Calculated properties

Compound; Symmetry; Case; Theory; Remark; Result; measured
AlGaN2; Cm, #8; +0.5% uniaxial strain along [010]; DFT (LDA); -; CBM effective mass 0.26 m_0; -
AlGaInSb3; P3m1, #156; -; DFT (LDA); doubtful: it includes the strain energy of another functional's geometry; heat of formation -0.1 eV per atom; -
OsCo4N4; P-43m, #215; -; DFT-PBE; doubtful; DOS near EF (about ±0.2 eV) 0.576 states/eV per atom; -
GaIn2P3; P3m1, #156; -; PET-OMat-S+D3(BJ) (machine-learned potential); -; heat of formation -0.2 eV per atom; -
Lu4PO4Cl; C2/m, #12; -; SevenNet-0 (machine-learned potential); -; volume 17 Å^3/atom; -
AlGa2In3P6; Cm, #8; -; PBEsol+D3(BJ); doubtful: it includes the strain energy of another functional's geometry; heat of formation -0.3 eV per atom; -
SiPdGe; P31m, #157; -; DFT-r2SCAN; -; DOS near EF (about ±0.2 eV) 0.373 states/eV per atom; -
Fe3MoLi4P4; Amm2, #38; -; DFT-r2SCAN; doubtful: it includes the strain energy of another functional's geometry; heat of formation -0.6 eV per atom; -
Mo2Ti2Si3Ge; Pm; -; DFT-PBEsol; -; DOS near EF (about ±0.2 eV) 0.484 states/eV per atom; -
Pd2BaPSb; P4mm, #99; -2% biaxial strain in the (001) plane; DFT-PBE; -; "DOS near EF (about ±0.2 eV) 0.501 states/eV per atom; strain energy 7.164 meV/atom; average in-plane stress (tensile positive) -2.113 GPa"; -
SbNbS4; Cmmm; -; DFT-PBEsol; -; volume 23 Å^3/atom; -
rutile-type BeF2; -; -; DFT-PBE; -; heat of formation -3.0 eV per atom; BeF2 (quartz type, P3121): formation enthalpy = -1026.8 kJ/mol (298 K)
PtK2C2; P-3m1, #164; -1% biaxial strain in the (0001) plane; DFT-PBE; -; "lattice constant a 5.136 Å; length of lattice vector c 5.227 Å; density ρ 4.135 g/cm3; mean NN distance 2.110 Å; shortest Pt–X distance (X in the first shell) 1.976 Å; maximum first-shell Pt–neighbour separation r_max 1.976 Å"; unstrained PtK2C2 (P-3m1): a = 5.094, c = 5.227 Å (4 K, neutron powder diffraction)
GaIn3As4; R3m, #160; +0.8% biaxial strain in the (0001) plane; DFT-r2SCAN; -; lowest optical phonon frequency at Γ (imaginary shown as negative) 37.95 1/cm; -
NaBr2F; P4/mmm; -; DFT-PBEsol; -; computed minimum direct energy gap 0.648 eV; -
In2SeS; -; sheet, -1.2% biaxial strain in its plane; DFT-PBEsol; -; "mean NN distance 2.569 Å; thickness between the outermost atoms 5.299 Å; shortest In–X distance (X in the first shell) 2.525 Å; maximum first-shell In–neighbour separation r_max 2.773 Å"; -
AlNi4Y; P-6m2, #187; +2% biaxial strain in the (10-10) plane; DFT-PBE; -; "length of lattice vector c 3.942 Å; density ρ 6.632 g/cm3; mean NN distance 2.511 Å; shortest Al–X distance (X in the first shell) 2.439 Å; maximum first-shell Al–neighbour separation r_max 2.481 Å; lattice strain perpendicular to the (10-10) planes -1.682 %"; -
CdSb2SnS6; -; sheet; DFT-HSE06; -; valence band maximum below the vacuum level 6.1 eV; -
Mg2Br3Cl; -; sheet; PBE0@PBE; -; CBM depth below vacuum 2.5 eV; -
SnGe; R-3m; +1% biaxial strain in the (0001) plane; DFT-PBE; -; computed energy gap 0.0 eV; -
Ba2LiScO4; P4/mmm; -; DFT-PBEsol; -; hole effective mass (harmonic mean over directions) 0.924 m_0; -
Al2PAs; R3m, #160; +0.75% biaxial strain in the (11-20) plane; DFT-PBEsol; -; "strain energy 1.168 meV/atom; average in-plane stress (tensile positive) 1.193 GPa"; -
SnKSb; P63mc, #186; -; DFT-r2SCAN; -; volume 37 Å^3/atom; volume = 35.89 Å³/atom (diffraction)
SrCuSnO4; I4mm; -; PBE+D3(BJ); -; heat of formation -1.5 eV per atom; -